TM gives Sr$_3$InO (space group Pm-3m) a calculated band gap of 0.00 eV.
PET-MAD-S 1.6 (machine-learned potential) predicts that InGaN$_2$ (space group R3m) has a volume of 13.5 Å³/atom.
HISS predicts that Sc3C2 (space group R-3m) has a density of states within about 0.2 eV of the Fermi level of 0.171 states/eV per atom.
r²SCANh gives ceria (cerium dioxide) (sheared by +4.5% between the [001] and [110] axes) a calculated smallest direct gap of 3.215 eV. Experimentally, unstrained CeO2 (fluorite, Fm-3m) has a smallest direct gap of 3.37 eV (powder, diffuse reflectance).
LDA gives HgCd$_2$Sn$_2$Te$_5$ (space group Imm2) (using the HgPb$_2$Sn$_2$Te$_5$ cell parameters) a density of states within about 0.2 eV of the Fermi level of 0.290 states/eV per atom.
PBEsol predicts that Co2NiGe2 (space group R3m) (at 4 GPa) has a lowest optical phonon at the zone centre (negative if imaginary) of 141.4 cm⁻¹.
HISS gives moganite (silica) (+1.5% (010) biaxial strain, out-of-plane dimension fixed) a calculated band gap of 8.75 eV. In the lab, unstrained SiO2 (phase not stated) shows a band gap of 9.0 eV (300 K).
HSE06 gives Zn$_4$SSe$_3$ (space group P3m1) ((0001) in-plane biaxial strain of -0.5%) a calculated smallest direct gap of 2.451 eV, an energy relative to the unstrained cell of 0.464 meV/atom and a mean in-plane stress, positive in tension of -0.672 GPa.